Benchmark for K4P2O6·4H2O (Cc)

Volume. Experiment gives 12.09 Å³/atom (100 K, diffraction). Calculations give 11.85 Å³/atom with r²SCAN+rVV10 and 12.13 Å³/atom with DFT (r2SCAN).